{"compound": "P2Se3", "space_group": "P21/c", "method": "HSE06", "calculated minimum direct band gap [eV]": 2.63}
{"compound": "AlB2-type NbB2", "space_group": "P6/mmm", "method": "PBEsol", "lowest principal resistivity ρ_min at 300 K (phonon scattering only) [micro-ohm cm]": 8.35, "ρ_max/ρ_min over crystal directions": 1.04, "ρph(77 K) from Ziman's resistivity formula [micro-ohm cm]": 0.71, "phonon-limited temperature coefficient of resistivity α (300 K) [% per K]": 0.450, "τ_Drude(300 K) [fs]": 7.9, "ħω_p (PBEsol) [eV]": 8.53}
{"compound": "scheelite thorium orthogermanate", "method": "r2SCAN+rVV10", "shear modulus [GPa]": 72, "Young's modulus (Y) [GPa]": 193}
{"compound": "defect chalcopyrite cadmium indium telluride", "method": "HSE06", "HSE06 Fermi surface complexity factor for electrons": 0.9, "me* (HSE06, lightest direction) [mₑ]": 0.13, "largest principal electron effective mass (HSE06) [mₑ]": 0.18, "smallest HSE06-calculated vertical energy difference between the electron band and the next band near the CB edge [eV]": 0.62, "assured electron complexity factor (HSE06)": 0.9, "assured electron DOS mass mde calculated with the HSE06 hybrid functional [mₑ]": 0.14}
{"compound": "lithium chloride (LiCl)", "space_group": "P6_3mc", "method": "TASK", "calculated Eg [eV]": 9.46, "experiment": "LiCl (Fm-3m): band gap 9.4 eV"}
{"compound": "La5RuTe4", "space_group": "I4/m", "method": "HSE06", "magnetization M [μB/atom]": 0.06}
{"compound": "NiMnSc2O6", "space_group": "P21/c", "method": "r²SCAN", "remark": "without LO-TO splitting", "top zone-centre optical mode [cm^-1]": 682}
{"compound": "NaNb3Te4O16", "space_group": "P2_1/m", "method": "r²SCAN", "magnetization M [μB/atom]": 0.00}
{"compound": "Mn4RuAl5", "space_group": "P4/m", "system": "(310) surface plane", "method": "r²SCAN", "specific surface energy [J/m2]": 1.80}
{"compound": "palladium ditelluride (PdTe2)", "space_group": "P-3m1", "method": "r2SCAN+rVV10, from the Fermi surface", "directionally averaged Drude plasma energy [eV]": 5.54, "experiment": "plasma energy 4.5 eV (roughly, in the basal plane, at a low temperature, from the optical conductivity's spectral weight, on a single crystal)"}
{"compound": "In6Se7", "space_group": "P2_1/m", "method": "r2SCAN+rVV10", "mean absorption cross section per unit volume of a small sphere in water at wavelengths from 400 to 700 nm [μm² per μm³]": 6.2}
{"compound": "TaPt", "space_group": "P4/mmm", "method": "r2SCAN, from the Fermi surface", "directionally averaged Drude plasma energy [eV]": 6.58}
{"compound": "Ga2AlTe3", "space_group": "C2/m", "method": "derived from AMSET without the carriers' screening of phonons (r2SCAN's bands fitted to HSE06's, with spin-orbit coupling), and from the phonons' Boltzmann equation (r2SCAN+rVV10)", "peak p-type ZT at 600 K with the lattice thermal conductivity scaled from 300 K": 0.251}
{"compound": "Ti8CN2", "space_group": "C2/m", "method": "r²SCAN", "formation energy [eV/atom]": -0.92}
{"compound": "RbMn2Te4", "space_group": "P2/m", "method": "r²SCAN", "remark": "the magnetic order is undecided", "largest local moment [μB]": 3.97, "volume magnetization μ0M [T]": 0.34, "Fermi-level spin polarization magnitude [%]": 90, "energy of the lowest non-ferromagnetic order relative to the ferromagnetic state [meV per magnetic atom]": 2}
{"compound": "Sr3GaN3", "space_group": "P6_3/m", "method": "HSE06", "lattice thermal conductivity along the most conductive direction at 300 K from the Boltzmann transport equation with HSE06 [W m⁻¹ K⁻¹]": 6.33}
{"compound": "Bi3AsS3", "space_group": "P2_1/m", "method": "BSE on r2SCAN", "sulfur K-edge XANES linear dichroic signal [Mb]": 0.19, "energy of the first S K-edge peak below the conduction band minimum (BSE) [eV]": -1.8}
{"compound": "Sr3Al2As4", "space_group": "C2/c", "method": "an optimally tuned hybrid with spin-orbit coupling", "calculated Eg [eV]": 2.01}
{"compound": "nickel orthogermanate (Ni2GeO4)", "space_group": "Pnma", "method": "HSE06", "remark": "without scattering by spins", "BTE-calculated a-axis lattice thermal conductivity κL at T = 300 K at the HSE06 level [W m⁻¹ K⁻¹]": 7.09, "lattice thermal conductivity κb at 300 K from HSE06 BTE calculations [W m⁻¹ K⁻¹]": 10.04, "lattice thermal conductivity along the c axis at 300 K (BTE, HSE06) [W m⁻¹ K⁻¹]": 12.37, "mean lattice contribution to the thermal conductivity at 300 K with all elements monoisotopic (Boltzmann equation, HSE06) [W m⁻¹ K⁻¹]": 10.06, "lattice thermal conductivity along the most conductive direction at 300 K from the Boltzmann transport equation with HSE06 [W m⁻¹ K⁻¹]": 12.37}
{"compound": "Ba4Ta2O9", "space_group": "P321", "system": "temperature: 300", "method": "r²SCAN", "c-axis phonon thermal conductivity κph at T = 300 K (Boltzmann transport equation, r²SCAN meta-GGA) [W m⁻¹ K⁻¹]": 1.49}
{"compound": "TiNb2C", "space_group": "Cmmm", "method": "r2SCAN, for the best-conducting or the mean polarisation", "remark": "above a zero of ε1 at 1.59 eV that is too damped to count", "lowest plasmon energy ħω_p (highest-conductivity or averaged polarization) [eV]": 11.20}
{"compound": "MgV5O10", "space_group": "P1", "method": "r2SCAN+U", "shear modulus [GPa]": 76, "Young's modulus (Y) [GPa]": 195}
{"compound": "Zr4TaN4", "space_group": "I4/m", "method": "Eliashberg theory (on r2SCAN's linear response, with PBEsol's spin-orbit correction)", "γ (r2SCAN, with SOC correction if any) [mJ/(mol K²)]": 8.63, "r2SCAN superconducting critical temperature from the anisotropic Eliashberg equations with any spin–orbit coupling (SOC) correction applied [K]": 1.4, "electron-phonon coupling constant": 0.46, "Tc (isotropic Migdal–Eliashberg) [K]": 1.4, "clean-limit London penetration depth (r2SCAN, with any spin-orbit correction) [nm]": 69, "intrinsic coherence length ξ0 (r²SCAN, SOC-corrected where applicable) [nm]": 320}
{"compound": "Ho2NiMnO6 double perovskite", "method": "r2SCAN+U", "density [g/cm³]": 8.37, "signed distance to the hull of all other phases (positive above) [meV per atom]": -35}
{"compound": "K2TiHF7", "space_group": "P2_1/m", "method": "G0W0 from r2SCAN", "calculated Eg (G0W0, as used in the ionization rates) [eV]": 9.63, "electron lifetime τ(Ec + 15 eV) from G_0W_0 [fs]": 8.66}
{"compound": "MgCd3Te4", "space_group": "Amm2", "system": "(001) surface plane", "method": "r²SCAN", "specific surface energy [J/m2]": 0.36}
{"compound": "Ca2WO5", "space_group": "P2_1/c", "method": "HSE06", "magnetization M [μB/atom]": 0.00}
{"compound": "pseudobrookite-type ferrous dititanate", "method": "r2SCAN+U", "remark": "without scattering by spins", "κL along a at 300 K (BTE, r2SCAN+U) [W m⁻¹ K⁻¹]": 8.34, "lattice thermal conductivity along the b axis at 300 K (BTE, r2SCAN+U) [W m⁻¹ K⁻¹]": 7.55, "lattice thermal conductivity along the c axis at 300 K (BTE, r2SCAN+U) [W m⁻¹ K⁻¹]": 7.42, "maximum directional κL at 300 K from the r2SCAN+U phonon Boltzmann transport equation [W m⁻¹ K⁻¹]": 8.34, "average κL at 300 K without isotope scattering (r2SCAN+U, phonon BTE) [W m⁻¹ K⁻¹]": 7.79}
{"compound": "Cu6CrO8Cl", "space_group": "Fm-3m", "method": "r2SCAN+U", "average volume per atom [Å³/atom]": 11.3}
{"compound": "Nb2Ru3Zn", "space_group": "Cmmm", "method": "r²SCAN", "root-mean-square Fermi speed ⟨v_F²⟩^(1/2) [10⁵ m/s]": 5.00, "plasma frequency along the a axis [eV]": 3.04, "b-axis plasma frequency [eV]": 2.64, "ωp (E ∥ c) [eV]": 3.72}
{"compound": "Sc5SbSe4", "space_group": "Immm", "method": "r²SCAN", "lowest intraband plasma frequency over all polarization directions [eV]": 3.96, "maximum plasma frequency over all directions [eV]": 5.16, "plasma frequency along the a axis [eV]": 4.57, "b-axis plasma frequency [eV]": 5.16, "ωp (E ∥ c) [eV]": 3.96, "root-mean-square Fermi speed ⟨v_F²⟩^(1/2) [10⁵ m/s]": 5.53}
{"compound": "glaserite-type K3ScV2O8", "method": "r²SCAN", "magnetization M [μB/atom]": 0.00}